Simulation summary

Mg3WP4 (space group Pca2_1, orthorhombic) was studied in r²SCAN+rVV10, where its average volume per atom equals 19 A^3/atom.
Sm2MnCo3Si4 (space group P-4m2, tetragonal) was studied in r2SCAN meta-GGA, where its average volume per atom equals 15 A^3/atom.
Cu3O4 (space group Fm-3m, cubic) was studied in SCAN, where its average volume per atom equals 12 A^3/atom.
Within r²SCAN+rVV10, MnSnS2 (space group Pnma, orthorhombic) is found to have an average volume per atom of 23 A^3/atom.
HfFe9Ge4Si2Bi (space group R3m, rhombohedral) was studied in r2SCAN meta-GGA, where its average volume per atom equals 14 A^3/atom.
CuSiO (space group C2, monoclinic) was studied in r2SCAN meta-GGA, where its average volume per atom equals 14 A^3/atom.
Within r2SCAN meta-GGA, Ir3O5 (space group C2/c, monoclinic) is found to have an average volume per atom of 11 A^3/atom.
Within r²SCAN+rVV10, NaBaB11C (space group P4mm) is found to have an average volume per atom of 10 A^3/atom.
CuIr2O5 (space group C2/c, monoclinic) was studied in r2SCAN meta-GGA, where its average volume per atom equals 11 A^3/atom.
Within r²SCAN+U+rVV10, CoSnWO6 (space group P-42_1m, tetragonal) is found to have an average volume per atom of 11 A^3/atom.
LiSr3OsO6 (space group C2/c) was studied in r2SCAN meta-GGA, where its average volume per atom equals 15 A^3/atom.
Within r²SCAN+rVV10, Mo4Te3 (space group P2_1/m, monoclinic) is found to have an average volume per atom of 25 A^3/atom.
VBrF2 (space group I4_1/amd, tetragonal) was studied in r²SCAN+U, where its average volume per atom equals 20 A^3/atom.
Zn2Ru2O5 (space group P1) was studied in r2SCAN meta-GGA, where its average volume per atom equals 11 A^3/atom.
Co3MnN4 (space group P-43m, cubic) was studied in r2SCAN meta-GGA, where its average volume per atom equals 10 A^3/atom.
Within r2SCAN meta-GGA, Y5Co22Al3 (space group Cmmm, orthorhombic) is found to have an average volume per atom of 14 A^3/atom.
Within r2SCAN meta-GGA, LaTa2NbN6 (space group P2_12_12_1, orthorhombic) is found to have an average volume per atom of 13 A^3/atom.
Within r²SCAN+rVV10, Hf2PNSe (space group R3m, rhombohedral) is found to have an average volume per atom of 18 A^3/atom.
AuSiNS (space group Pccn, orthorhombic) was studied in r²SCAN+rVV10, where its average volume per atom equals 17 A^3/atom.
Within r2SCAN meta-GGA, La2ScNiPt2C4 (space group Pmm2, orthorhombic) is found to have an average volume per atom of 16 A^3/atom.
Bi5V2O12 (space group C2, monoclinic) was studied in r²SCAN+U, where its average volume per atom equals 14 A^3/atom.
Within r²SCAN+rVV10, Bi2Te3-type In2Te3 (space group R-3m) (no spin) is found to have an average volume per atom of 31 A^3/atom. Measurements on In2Te3 (F-43m) find a volume of 35.18 Å³/atom (diffraction).
Within r2SCAN meta-GGA, Cs3NiO2 (space group P4_2/mnm, tetragonal) is found to have an average volume per atom of 28 A^3/atom.
Cu8Al4CrGeO14 (space group Cm, monoclinic) was studied in r2SCAN meta-GGA, where its average volume per atom equals 10 A^3/atom.